Crystal & Symmetry & Case & Method & Remark & Result & measured \\
\hline
Mo₂SeTe₃ & - & 2D slab, biaxially strained in plane by +1.5% & PBE+D3(BJ) & - & N(E) within ~0.2 eV of EF 0.318 states/eV per atom; energy difference ΔE with respect to the unstrained lattice 4.705 meV atom⁻¹; average in-plane stress (tensile positive) 3.118 N/m & - \\
cubic TiSiO₄ & F4̄3m & biaxially strained by -0.75% in the (001) plane & PBE & - & calculated band gap 4.0 eV & - \\
C40 CrSi₂ & - & +2% [0001] uniaxial strain & PBEsol & - & atomic volume 12 Å3/atom & unstrained CrSi2 (P6422): volume = 12.02 Å³/atom (diffraction) \\
tetragonal Lu₄Cr₃Ga₁₆ & P4/mmm & - & PBE & - & formation energy -0.3 eV atom⁻¹ & - \\
orthorhombic CoPd & Pmmn & biaxially strained by -0.75% in the (010) plane & PBEsol & - & maximum first-shell bond length around cobalt 2.880 Å; perpendicular strain ε⊥ along the (010) normal 1.135 % & - \\
tetragonal Cs₃ZnBr₅ & I4/mcm & - & PBEsol & - & atomic volume 38 Å3/atom & - \\
HfS₂ & - & 2D slab, ΔL/L0 = +3% along the in-plane direction orthogonal to a shortest lattice vector, other dimensions clamped & PBE & - & ionisation energy 6.5 eV & - \\
trigonal AlBN₂ & P3m1 & biaxially strained by -3% in the (0001) plane & PBEsol & - & perpendicular strain ε⊥ along the (0001) normal 0.884 % & - \\
trigonal In₂GaSeS₃ & P3m1 & +3% [112̄0] uniaxial strain & rev-vdW-DF2 & - & atomic volume 25 Å3/atom & - \\
orthorhombic FePdB₂ & Imma & - & PBE & - & N(E) within ~0.2 eV of EF 0.475 states/eV per atom; spin polarization near the Fermi level -47.78 %; max. atomic spin moment ms 0.904 Bohr magnetons & - \\
HfTiSe₂Te₂ & - & 2D slab, biaxially strained in plane by +2% & PET-MAD-S 1.6 (machine-learned potential) & - & energy difference ΔE with respect to the unstrained lattice 6.893 meV atom⁻¹; average in-plane stress (tensile positive) 1.274 N/m & - \\
tetragonal GeSn₅N₈ & I4̄ & - & PET-OMat-S (machine-learned potential) & - & formation energy 0.2 eV atom⁻¹ & - \\
tetragonal Ge₃Si & P4̄m2 & -3% biaxial (100) strain at constant perpendicular cell length & LDA & - & lowest Γ-point phonon frequency excluding acoustic modes (imaginary reported as negative) 76.27 cm-1 & - \\
LaYAl2O6 & I-42m & +0.8% biaxial strain in the (001) plane & PBEsol & - & perpendicular strain ε⊥ along the (001) normal -0.565 % & - \\
tetragonal InAlPAs & P4̄m2 & - & PBE & - & formation energy -0.4 eV atom⁻¹ & - \\
alpha-BeO & - & +1% [112̄0] uniaxial strain & Tersoff (force field) & - & energy difference ΔE with respect to the unstrained lattice 1.010 meV atom⁻¹; σ (uniaxial, tension positive) 4.367 GPa & - \\
orthorhombic Zr₃Fe₄Si₄ & Immm & - & PBE & - & unit-cell parameter a 3.844 Å; unit-cell parameter b 6.479 Å; unit-cell parameter c 12.74 Å & - \\
monoclinic Ge₃Si₅ & Pm & -0.8% [100] uniaxial strain & PBE & doubtful: the gap is so narrow that the bands may be inverted & hole eff. mass (directional harmonic avg.) 0.173 m_0 & - \\
rhombohedral BaAl₂ZrO₆ & R32 & - & PBEsol & - & calculated density 5.801 g/cm3; average distance from each atom to its closest neighbor 1.996 Å; unit-cell parameter a 5.349 Å; unit-cell parameter c 13.12 Å; average Ba-site bond length (3 nearest neighbors) 2.501 Å & - \\
hexagonal Mg₂Ni₃O₈ & P6₃mc & - & rSCAN & - & calculated smallest valence-to-conduction band gap at the same k-point 0.816 eV & - \\
tetragonal Bi₂O₂Se & I4/mmm & - & HSE06@PBE & - & calculated band gap 1.2 eV & - \\
rhombohedral PtHg₂GaPb₂ & R3̄m & [0001]–[112̄0] shear strain: +1.5% & PBE & - & calculated band gap 0.0 eV & - \\
CaF2 & Fm-3m & +0.75% uniaxial strain along [110] & LDA & doubtful: it includes the strain energy of another functional's geometry & energy difference ΔE with respect to the unstrained lattice 1.646 meV atom⁻¹ & - \\
orthorhombic AgSe₂NbO₇ & Cmcm & - & HSE06 & - & calculated smallest valence-to-conduction band gap at the same k-point 2.780 eV & band gap = 3.12 eV (powder, 295 K, diffuse reflectance) \\